First-principles data

G0W0@r2SCAN (with r2SCAN's spin-orbit coupling added) predicts that Ca2PdO3 (space group Immm) has a calculated direct bandgap Eg,dir (G0W0 with SOC) of 2.58 eV and a calculated difference between the direct and fundamental band gaps (G0W0+SOC) of 0.57 eV.

r2SCAN+rVV10 gives Ba2Nb5O9 (space group P4/mmm) a formation energy of -2.88 eV atom⁻¹.

r²SCAN predicts that the (3 3 -1) face of Cu2InSe2S (space group Cc) has a surface energy σ of 0.48 J/m^2.

r²SCAN predicts that Ga3O3N (space group Imm2) has a density ρ of 6.28 g/cm3, an energy above the lowest-energy combination of other phases of 84 meV per atom and an atomization energy per atom of 4.71 eV atom⁻¹.

HSE06 predicts that cesium dithionate (space group P63mc) has a calculated band-gap energy of 7.05 eV.

r2SCAN+rVV10 gives AgSn3Te4 (space group P2/c) a shear modulus μ of 20 GPa and an elastic modulus (E) of 54 GPa.

r²SCAN predicts that Sr5Sn2Bi (space group I4/mcm) (remark: the magnetic order is undecided) has a highest magnetic moment on any atom of 0.05 μB, a μ0M of 0.04 T and an abs((N_↑ − N_↓)/(N_↑ + N_↓)) at EF of 44 %.

r²SCAN gives Sr2Ga2F10·H2O (space group Cmce) a formation energy of -3.09 eV atom⁻¹.

GGA-PBEsol predicts that L12 Ni3Ge (space group Pm-3m) has a density ρ of 9.43 g/cm3 and a density of states at the Fermi level of 0.51 per eV per atom.

r²SCAN predicts that the (1 0 3) face of MnIrAl2 (space group P4/mmm) has a workfunction of 4.25 eV.

r²SCAN predicts that TlBiO3 (space group R3c) has a total magnetic moment per atom of 0.00 μB/atom.

r²SCAN gives a neutral Ir vacancy in MnIr4 (space group I4/m) a vacancy-induced Δμ_tot of 0.31 μB.

MS2 predicts that NbPd4Pt4 (space group I4/mmm) has a formation energy of -0.36 eV atom⁻¹.

r²SCAN predicts that the (0 0 1) face of YHf4N6 (space group Cmcm) has a surface energy σ of 1.97 J/m^2.

the study of adsorption in HSE06 (starting from r2SCAN+rVV10's structures) gives the (1 0 1) face of Rb2TcBr4Cl2 (space group I4/mmm) a HSE06 adsorption energy of CO of -0.10 eV.

r2SCANh predicts that BaCu4S4 (space group P-3m1) has a calculated minimum direct band gap of 0.08 eV, a calculated fundamental gap including spin–orbit effects of 0.06 eV, a density ρ of 5.25 g/cm3 and an energy above the lowest-energy combination of other phases of 142 meV per atom.

r²SCAN predicts that SrMg4Pd (space group Pmma) has a formation energy of -0.32 eV atom⁻¹.

When Bi12GeO20 (I23) is measured, the band gap is 3.25 eV (optical) and the density is 9.222 g/cm³ (theoretical (X-ray) density). HSEsol predicts that sillenite Bi12GeO20 has a calculated minimum direct band gap of 3.94 eV, a calculated fundamental gap including spin–orbit effects of 3.25 eV, a density ρ of 9.42 g/cm3 and an energy above the lowest-energy combination of other phases of -16 meV per atom.

r²SCAN gives Pr17Dy6InO36 (space group P1) (remark: 4f moments left out) a total magnetic moment per atom of 0.00 μB/atom.

r2SCAN+rVV10 gives Li2ZrN2 (space group P-3m1) a cell volume per atom of 10.1 Å³ per atom.

r2SCANh gives ZrTi7(CO3)16 (space group P-1) a cell volume per atom of 11.8 Å³ per atom.

a learned potential (on structures that it relaxed and DFT didn't) predicts that ilmenite-type zinc metastannate (ion: H, by: interstitial, directions: 1) has a MLFF-predicted migration energy Em of H_i along the easiest route of 0.67 eV.

r²SCAN gives the Be_i defect in Ni8GeSi7 (space group P-1) a volume occupied by a single inserted Be atom of 7.7 Å³ and a change in total magnetization of the cell upon insertion of one Be atom of 0.00 μB.

r²SCAN gives the (130) surface of TbPt2CuGa2 (space group Cmmm) a surface energy σ of 1.36 J/m^2.